Computed values

With DFT-PBEsol, we obtain for Ge_In in InN (space group F-43m) (on 1 of 16 sublattice sites) a unit cell dimension a of 4.962 Å, a doped-site bond distance d_avg, averaged over the 4 nearest neighbours of 1.912 Å and a per-atom volume change ΔV/V0 of -1.645 %.

Calculations on Si_B (site 1 of 4) in AlBN2 (space group P3m1) (25% Si doping) with DFT-r2SCAN yield a unit cell dimension a of 2.880 Å, a length of lattice vector c of 19.25 Å, a doped-site bond distance d_avg, averaged over the 4 nearest neighbours of 1.873 Å and a per-atom volume change ΔV/V0 of 5.859 %.

With PBE+D3(BJ), we obtain for HfZrS4 (space group C2/m) a unit cell dimension a of 13.07 Å, a unit cell dimension b of 3.616 Å, a length of lattice vector c of 12.53 Å, a crystal density of 5.088 g/cm^3, an average nearest-neighbor distance of 2.541 Å and a conventional-cell β of 118.6 deg.

With PBE+D3(BJ), we obtain for HfPtSe3Te (space group P3m1) a unit cell dimension a of 3.791 Å and a length of lattice vector c of 11.40 Å.

Calculations on P_Si (site 3 of 4) in 8H-SiC (12.5% P doping) with DFT-PBE yield a unit cell dimension a of 3.096 Å, a length of lattice vector c of 20.03 Å, a doped-site bond distance d_avg, averaged over the 4 nearest neighbours of 1.852 Å and a per-atom volume change ΔV/V0 of -0.969 %.

With DFT-PBEsol, we obtain for S_Se (site 1 of 3) in ordered CaTe0.5Se0.5 (space group P4/mmm) (on 1 of 8 sublattice sites) a unit cell dimension a of 4.314 Å, a length of lattice vector c of 24.25 Å, a doped-site bond distance d_avg, averaged over the 6 nearest neighbours of 2.972 Å and a per-atom volume change ΔV/V0 of -0.606 %.

Calculations on Zr substituting for Sn (site 3 of 3) in Sn3TiS4Se4 (space group P3m1) (1 in 12) with PBE+D3(BJ) yield a unit cell dimension a of 3.691 Å, a length of lattice vector c of 23.45 Å, a doped-site bond distance d_avg, averaged over the 6 nearest neighbours of 2.642 Å and a per-atom volume change ΔV/V0 of 0.121 %.

With DFT-PBEsol, we obtain for Cd_In in PdIn (space group R-3m) (on 1 of 16 sublattice sites) a unit cell dimension a of 3.103 Å, a length of lattice vector c of 12.74 Å, a doped-site bond distance d_avg, averaged over the 12 nearest neighbours of 2.939 Å and a per-atom volume change ΔV/V0 of -0.323 %.

With DFT-PBE, we obtain for V2NbC3 (space group P-3m1) a unit cell dimension a of 3.032 Å, a length of lattice vector c of 7.368 Å, a crystal density of 6.534 g/cm^3, an average nearest-neighbor distance of 2.123 Å and an average distance from C to its 6 nearest neighbors of 2.139 Å.

Calculations on Pb_Bi in La2BiO2 (space group I4/mmm) (on 1 of 5 sublattice sites) with DFT-r2SCAN yield a unit cell dimension a of 4.064 Å, a length of lattice vector c of 14.37 Å, a doped-site bond distance d_avg, averaged over the 20 nearest neighbours of 3.937 Å and a per-atom volume change ΔV/V0 of 0.673 %.

Calculations on Cu_Ni in Zr2Ni (space group I4/mcm) (25% Cu-doped, under +1.2% (001) epitaxial strain) with DFT (LDA) yield a unit cell dimension a of 6.444 Å, a length of lattice vector c of 5.028 Å, a doped-site bond distance d_avg, averaged over the 10 nearest neighbours of 2.699 Å and a per-atom volume change ΔV/V0 of 0.059 %.

With DFT-PBEsol, we obtain for O substituting for Cl in Ba2PCl (space group R-3m) (14.3% O) a unit cell dimension a of 4.571 Å, a length of lattice vector c of 22.23 Å, a doped-site bond distance d_avg, averaged over the 6 nearest neighbours of 3.162 Å and a per-atom volume change ΔV/V0 of -2.167 %.

Calculations on O_N (site 2 of 3) in YSc4N5 (space group R-3m) (on 1 of 15 sublattice sites) with DFT-PBE yield a unit cell dimension a of 3.243 Å, a length of lattice vector c of 39.77 Å, a doped-site bond distance d_avg, averaged over the 6 nearest neighbours of 2.326 Å and a per-atom volume change ΔV/V0 of -0.294 %.

With DFT-PBEsol, we obtain for Ge_Al in GaAlO3 (space group R3c) (25% Ge doping) a unit cell dimension a of 4.957 Å, a length of lattice vector c of 13.41 Å, a doped-site bond distance d_avg, averaged over the 6 nearest neighbours of 2.069 Å and a per-atom volume change ΔV/V0 of 4.394 %.

With PBE+D3(BJ), we obtain for W2Mo2S7Se (space group P3m1) a unit cell dimension a of 3.166 Å and a length of lattice vector c of 24.37 Å.

Calculations on InGa2AlP4 (space group C2) with DFT-r2SCAN yield a unit cell dimension a of 7.869 Å, a unit cell dimension b of 11.17 Å, a length of lattice vector c of 3.932 Å, a crystal density of 3.892 g/cm^3, an average nearest-neighbor distance of 2.384 Å and an average distance from In to its 4 nearest neighbors of 2.499 Å.

Calculations on Mg2ZnO3 (space group C2/m) with DFT-PBE yield a unit cell dimension a of 5.245 Å, a unit cell dimension b of 9.078 Å, a length of lattice vector c of 5.235 Å, a crystal density of 4.581 g/cm^3, an average nearest-neighbor distance of 2.123 Å and a conventional-cell β of 109.6 deg.

With DFT-PBEsol, we obtain for YBi2O4Br (space group P4/mmm) a unit cell dimension a of 3.863 Å, a length of lattice vector c of 9.097 Å, a crystal density of 7.962 g/cm^3, an average nearest-neighbor distance of 2.396 Å and an average distance from Bi to its 4 nearest neighbors of 2.229 Å. Measurements on YBi2O4Br (P4/mmm) find a = 3.868, c = 9.144 Å (diffraction).

With PBE+D3(BJ), we obtain for Bi_Se (site 3 of 4) in Sn3S2Se4 (space group P3m1) (6.25% Bi doping) a unit cell dimension a of 3.806 Å, a length of lattice vector c of 17.96 Å, a doped-site bond distance d_avg, averaged over the 3 nearest neighbours of 2.859 Å and a per-atom volume change ΔV/V0 of 1.800 %.

With DFT (LDA), we obtain for a 2D sheet of NbSSe a unit cell dimension a of 3.341 Å, an average nearest-neighbor distance of 2.484 Å, a thickness d from the bottommost to the topmost atom of 3.194 Å and an average distance from S to its 3 nearest neighbors of 2.440 Å.

With DFT-PBEsol, we obtain for CdMnS2 (space group R3m) a unit cell dimension a of 4.027 Å and a length of lattice vector c of 19.55 Å.

Calculations on Zr_Y in YAlO3 (space group R32) (on 1 of 8 sublattice sites) with DFT-r2SCAN yield a unit cell dimension a of 5.338 Å, a length of lattice vector c of 13.70 Å, a doped-site bond distance d_avg, averaged over the 6 nearest neighbours of 2.178 Å and a per-atom volume change ΔV/V0 of -0.780 %.

With rev-vdW-DF2, we obtain for SiSe2 (space group C2/c) a unit cell dimension a of 11.12 Å, a unit cell dimension b of 5.971 Å and a length of lattice vector c of 5.897 Å.

With DFT-PBE, we obtain for Ga5AlAsSb5 (space group Cm) a unit cell dimension a of 16.12 Å, a unit cell dimension b of 4.337 Å, a length of lattice vector c of 10.35 Å and a conventional-cell β of 105.9 deg.